Ca$_2$CuO$_2$F$_2$ (space group I4/mmm) was studied in HSE06 hybrid DFT, where its formation energy from the elements equals -2.6 eV atom⁻¹. Within DFT (PBEsol), tribarium diantimonide (Ba$_3$Sb$_2$) (space group P$\bar{3}$m1) is found to have an elastic stiffness constant C$_{44}$ of 15.00 GPa, an isotropic Poisson ratio (VRH) of 0.299, a speed of sound (longitudinal, polycrystalline) of 3.015 km s⁻¹, a transverse sound velocity v$_t$ of the polycrystalline aggregate of 1.615 km s⁻¹ and a Debye characteristic temperature from elastic data of 153.8 K. Lu$_4$PAsBiSb (space group P2/m) was studied in SOGGA, where its formation energy from the elements equals -1.2 eV atom⁻¹. Within HSE06 hybrid DFT, LaAuS$_2$ (space group R$\bar{3}$m) (remark: doubtful: it includes the strain energy of another functional's geometry) is found to have a formation energy from the elements of -1.5 eV atom⁻¹. Within rVV10, carbon dioxide (CO$_2$) (space group R$\bar{3}$c) (at 3 GPa) is found to have a lowest optical-branch frequency at the BZ center (negative for an imaginary mode) of 51.72 cm^-1. Within HSE06 hybrid DFT, Pb$_6$CdSTe$_6$ (space group R3m) (remark: without LO-TO splitting) is found to have a highest optical phonon frequency at Γ of 191 cm^-1. Within r2SCAN meta-GGA, VRuIrGa (space group F-43m) is found to have a density of 12.60 g/cc, an average nearest-neighbor distance ⟨d$_{NN}$⟩ of 2.607 angstrom, a unit-cell edge length a of 6.020 angstrom and a mean distance between the vanadium site and the 8 closest atoms of 2.607 angstrom. Ta$_2$Nb$_2$AsN$_3$ (space group Pmm2) (+1.6% biaxial strain in the (001) plane) was studied in BEEF-vdW, where its strain energy equals 10.19 meV atom⁻¹ and its average in-plane stress (tensile positive) equals 8.074 GPa. Within DFT (PBEsol), SrCo3Ga2 (space group P6/mmm) is found to have a density of states within about 0.2 eV of the Fermi energy of 1.199 states/eV per atom, a spin polarization P close to the Fermi level of -55.76 %, an isotropic shear modulus μ (Hill approximation) of 62.23 GPa, a Hill-averaged Young's modulus of 158.7 GPa, an elastic stiffness constant C$_{11}$ of 177.7 GPa and an elastic stiffness constant C$_{12}$ of 72.33 GPa. Within HSE06 hybrid DFT, Mo$_3$Cr (space group Immm) (+2% biaxial strain in the (001) plane) (remark: without LO-TO splitting) is found to have a highest optical phonon frequency at Γ of 309 cm^-1. Sr$_3$Sc$_2$O$_6$ (space group I4/mmm) (on the lattice of Sr3Al2O6) was studied in DD-r2SCANH, where its theoretical minimum direct band gap equals 5.068 eV. SnPtS$_2$TeSe (space group C2/m) (+2.4% uniaxial strain along [010]) was studied in r2SCAN+D3(BJ) (remark: without LO-TO splitting), where its highest optical phonon frequency at Γ equals 312 cm^-1. BaSrZn$_2$Ge$_2$ (space group P$\bar{3}$m1) was studied in DFT (PBEsol), where its lowest optical-branch frequency at the BZ center (negative for an imaginary mode) equals 70.31 cm^-1. Within r2SCAN meta-GGA, ZrTiW4Mo6 (space group C2/m) is found to have a density of states within about 0.4 eV of the Fermi energy of 0.607 states/eV per atom. Ti$_3$MoAl$_4$ (space group C2/m) was studied in DFT (PBEsol), where its ρ(300 K) equals 26 μΩ·cm. Within r2SCAN meta-GGA, rock-salt calcia (at 12 GPa) is found to have a V/N of 13 Å³ per atom. Experimentally, CaO (Fm-3m) at ambient pressure has a volume of 13.95 Å³/atom (298 K, diffraction). Within MACE-MPA-0 (machine-learned potential), MnZnSe$_2$ (space group R$\bar{3}$m) (remark: not the ground state) is found to have a formation energy from the elements of -0.4 eV atom⁻¹. Within r2SCAN+D3(BJ), SnBr$_2$I$_2$ (space group C2/c) (at 3 GPa) is found to have a theoretical bandgap of 2.0 eV. Within DFT (PBEsol), NbCoSi (space group F$\bar{4}$3m) (remark: doubtful) is found to have a mean high-frequency relative permittivity of 22.53, a mean phonon thermal conductivity κ$_{ph}$ at a temperature of 300 K of 38.99 W m⁻¹ K⁻¹, an isotropic average of the lattice thermal conductivity tensor at room temperature in the absence of isotopic disorder of 39.24 W m⁻¹ K⁻¹ and a n$_{avg}$ (long-wavelength limit, mean over directions) of 4.747. NbWCuAl$_3$ (space group R3m) was studied in PET-OMAD-S (machine-learned potential), where its V/N equals 14 Å³ per atom. Within PBEsol+DMFT, iron tetranitride (FeN$_4$) (space group P$\bar{1}$) (-3% biaxial strain in the (001) plane) is found to have a largest long-lived d-shell local moment in the paramagnetic state of 0.210 μ_B, a largest instantaneous d-shell magnetic moment of 1.325 μ_B and a quasi-particle mass in units of the bare band mass of 1.371. Ba2MgO3 (space group Immm) was studied in HSE06 hybrid DFT, where its formation energy from the elements equals -2.4 eV atom⁻¹. K$_6$OTe$_2$ (space group Fm$\bar{3}$m) was studied in r2SCAN+D3(BJ)-ATM, where its V/N equals 33 Å³ per atom. Pb$_4$Hg$_2$S$_3$Se$_3$ (space group C2/m) was studied in LAK, where its theoretical minimum direct band gap equals 0.443 eV. In$_3$GaS$_6$ (space group R3) was studied in r2SCAN+D3(BJ)-ATM, where its formation energy from the elements equals -0.8 eV atom⁻¹. SrLaI$_5$ (space group C2/c) was studied in DFT (PBEsol), where its mean high-frequency relative permittivity equals 5.542 and its n$_{avg}$ (long-wavelength limit, mean over directions) equals 2.354. Within MACE-MPA-0 (machine-learned potential), CaWS$_4$ (space group I4$_1$/a) is found to have a formation energy from the elements of -0.9 eV atom⁻¹. Na$_2$CuAs (space group Cmcm) (+2% uniaxial strain along [001]) was studied in HSE06 hybrid DFT, where its theoretical minimum direct band gap equals 1.317 eV, its strain energy equals 1.144 meV atom⁻¹ and its stress along the uniaxial loading direction (positive for tension) equals 0.844 GPa. Within DFT (PBEsol), V$_3$Mo$_3$Sn$_2$ (space group R32) is found to have an incompressibility of 209 GPa. BaTeF$_6$ (space group C2/m) was studied in r2SCAN meta-GGA, where its lowest optical-branch frequency at the BZ center (negative for an imaginary mode) equals -74.56 cm^-1, its mean high-frequency relative permittivity equals 2.051 and its n$_{avg}$ (long-wavelength limit, mean over directions) equals 1.432. Within DFT-LDA, CuGa$_4$AlTe$_8$ (space group P$\bar{4}$2m) is found to have a lowest optical-branch frequency at the BZ center (negative for an imaginary mode) of 42.29 cm^-1. Within rev-vdW-DF2, CdZn$_4$Se$_5$ (space group R3m) is found to have a theoretical minimum direct band gap of 0.704 eV. Measurements on Cd0.2Zn0.8Se (alloy, zincblende, F-43m) find a band gap of 2.37 eV (film, 300 K, spectroscopic ellipsometry).